With DFT (PBEsol), we obtain for Y₄GeSe₃ (I4/mmm, No. 139) a mass density of 5.89 g/cm³, a formation energy with respect to competing phases of -5 meV/atom and a N(EF) of 0.33 per eV per atom. Calculations on interstitial Cd in Y3IrO6 (R-3) with the study of a defect (r²SCAN, against HSE06's band edges) yield a defect formation energy (DFE) with EF at the center of the band gap, under defect-favoring growth conditions of 3.06 eV and an interstitial E_f at EF = Eg/2 (elemental chemical potential) of 2.04 eV. With r2SCAN meta-GGA, we obtain for HfRbF₅ (Cmce, No. 64) an E_f of -3.86 eV atom⁻¹. Calculations on Ti₁₂Hf₃Ba₁₆SiO₄₈ (I4mm, No. 107) with HSEsol yield an E_f of -3.35 eV atom⁻¹. Calculations on SnGa₄S₄ (Pa3̄, No. 205) with r2SCAN meta-GGA yield an atomic volume of 22.6 Å³ per atom. With r2SCAN meta-GGA, we obtain for Ga₁₆Co₄₇Sc (Fmm2, No. 42) a maximum atomic magnetic moment μ_max of 2.18 μ_B, a Js of 1.21 T, a spin polarization ratio at the Fermi energy (absolute value) of 47 % and an energy of the lowest non-ferromagnetic order relative to the ferromagnetic state of 19 meV per magnetic atom. Calculations on La4Au2O (Fd-3m) with HSE06 hybrid DFT yield a calculated energy band gap of 0.00 eV. With G0W0@r²SCAN, we obtain for TaLi₅O₅ (C2/m, No. 12) (start: r²SCAN) a smallest direct energy gap from single-shot GW with r²SCAN orbitals and eigenvalues of 6.68 eV and an Eg,dir − Eg (G0W0 on r2SCAN) of 0.24 eV. With r²SCAN with independent particles and G0W0's gap, we obtain for Sr4ZrN4 (P-1) (gap: G0W0, wavelength: 589, thickness: 500) a difference in optical absorption threshold between polarizations of 0.27 eV, an α(589 nm) of 0.09 per μm, a theoretical maximum solar cell efficiency for a film 500 nm thick of 10.6 % and an IPA optical dielectric constant of 5.49. With r²SCAN+rVV10, we obtain for a (111)-oriented surface of BiLi₂Na (Fm3̄m, No. 225) an ionization energy of 2.58 eV. Calculations on V₁₆CrMg₃O₃₆ (P1, No. 1) with r²SCAN+U yield an atomic volume of 11.6 Å³ per atom. With a hydrogen-like model (on r²SCAN+rVV10's band mass), we obtain for a Br atom occupying a Se lattice site in ZrSe₂ (P3̄m1, No. 164) (remark: a hydrogen-like estimate) a HSE06 donor ionization energy of 0.01 eV and a deepest defect transition level measured from the nearer of the VBM and CBM (HSE06) of 0.01 eV. Calculations on Rb₂PdBr₆O₁₈ (R3̄, No. 148) with HSE06 hybrid DFT yield a calculated energy band gap of 3.42 eV. With r²SCAN+rVV10, we obtain for Zr₂YN₃ (I4/mmm, No. 139) an E_f of -2.00 eV atom⁻¹. With r2SCAN meta-GGA, we obtain for AgCo₆Y₁₂ (Im3̄, No. 204) an atomic volume of 24.0 Å³ per atom. Calculations on CaRhAs2 (Cmcm) with r2SCAN meta-GGA yield a shear elastic modulus of 28 GPa and a Young's modulus E of 76 GPa. With r2SCAN meta-GGA, we obtain for Mg₂Si₄₅B (R3, No. 146) (NSP calculation) a calculated energy band gap of 0.00 eV. With r²SCAN+rVV10, we obtain for Ga₃AuPr (I4mm, No. 107) a shear elastic modulus of 40 GPa and a Young's modulus E of 105 GPa. Calculations on Pt₂AgSe₄ (P2/m, No. 10) with r²SCAN+rVV10 yield a magnetic moment per atom of 0.00 μB per atom. Calculations on ErPd5Si (P4/mmm) with r2SCAN meta-GGA (remark: 4f moments left out) yield a magnetic moment per atom of 0.00 μB per atom. With r²SCAN+rVV10, we obtain for Cd₂Sr₃Li₅ (P4/mbm, No. 127) a magnetic moment per atom of 0.00 μB per atom. In experiments on TiSrO3 (Pm-3m), the volume is 11.91 Å³/atom (diffraction). With HSE06 hybrid DFT, we obtain for TiSrO₃ (R3m, No. 160) an atomic volume of 11.9 Å³ per atom. Calculations on RhCaGe (P4/nmm, No. 129) with r2SCAN meta-GGA yield a mass density of 5.91 g/cm³, a formation energy with respect to competing phases of 13 meV/atom, an atomization energy per atom of 4.62 eV atom⁻¹ and a N(EF) of 0.48 per eV per atom. With r²SCAN+rVV10, we obtain for Hf₄MgN₅ (I4/m, No. 87) a mass density of 11.92 g/cm³, a formation energy with respect to competing phases of 17 meV/atom, an atomization energy per atom of 7.16 eV atom⁻¹ and a N(EF) of 0.19 per eV per atom. Calculations on Ga₂CuAsSe₂ (I4̄m2, No. 119) with HSE06 hybrid DFT yield a calculated minimum direct band gap of 0.88 eV and a calculated band gap with SOC of 0.80 eV. With r2SCAN meta-GGA, we obtain for Ti2ZnGa3 (Cmmm) an E_f of -0.47 eV atom⁻¹. With r²SCAN+rVV10, we obtain for a (311̄)-oriented surface of AlSbI₆ (C2/m, No. 12) a surface energy of 0.12 J/m^2. Calculations on interstitial H in Hf8N5 (P-4m2) with r2SCAN meta-GGA yield a H–host binding energy for a single guest atom of 0.32 eV, a relaxation volume Ω_rel of an interstitial hydrogen atom of -0.4 Å3 and a M_tot(host cell + one H atom) − M_tot(host cell) of 0.00 μ_B. With r2SCAN meta-GGA, we obtain for Hf₃ZnN₂ (P6₃/mmc, No. 194) an atomic volume of 14.1 Å³ per atom. Calculations on a (13̄1)-oriented surface of Zr₄HfC₄ (P1̄, No. 2) with r2SCAN meta-GGA yield an electron work function of 3.41 eV. Calculations on AlNi₄Gd (Cmmm, No. 65) with r2SCAN meta-GGA yield a shear elastic modulus of 70 GPa and a Young's modulus E of 182 GPa. Calculations on CrHoO₄ (I4₁/amd, No. 141) with r²SCAN+U yield an incompressibility of 146 GPa.